- Pb2S2SeZn (space group Cm): DFT-LDA mean distance from the Pb site to its 4 nearest neighbours 2.888 Å
- Cd3Ga2O8Sn (space group Cm): DFT-LDA volume 12.2 Å³ per atom
- NaS (space group F-43m): revPBE density of states within about 0.2 eV of the Fermi level 3.063 states/eV per atom, mean Fermi velocity 1.133 10⁵ m/s
- Ca3Pb (space group Pm-3m): DFT (PBEsol) volume 31.1 Å³ per atom
- HfSnGe2O8 (space group I-4), +0.8% uniaxial strain along [001]: SevenNet-l3i5 (machine-learned potential) energy relative to the unstrained cell 0.370 meV/atom, uniaxial stress, positive in tension 1.378 GPa
- L12 MnNi3 (space group Pm-3m): r²SCAN+rVV10 (remark: doubtful) mean Fermi velocity 4.214 10⁵ m/s
- zinc-blende ClCu: PET-OMat-S (machine-learned potential) shear modulus (Hill average) 10.09 GPa, Young's modulus (Hill average) 28.44 GPa, elastic constant C11 59.35 GPa, elastic constant C12 48.30 GPa, elastic constant C44 15.10 GPa, Poisson's ratio (Hill average) 0.409 [experiment: shear modulus = 8.9 GPa, Young's modulus = 24.8 GPa, C11 = 45.4 GPa (cubic, single crystal, 298 K), C12 = 36.3 GPa (single crystal, 300 K), C44 = 14.5 GPa (sphalerite, 300 K), Poisson's ratio = 0.396 (zincblende, Hill average from single-crystal stiffnesses, ultrasonic pulse)]
- Se (space group Pmma), +2.4% biaxial strain in the (100) plane, other dimensions held: vdW-DF2 (remark: doubtful) mean Fermi velocity 8.074 10⁵ m/s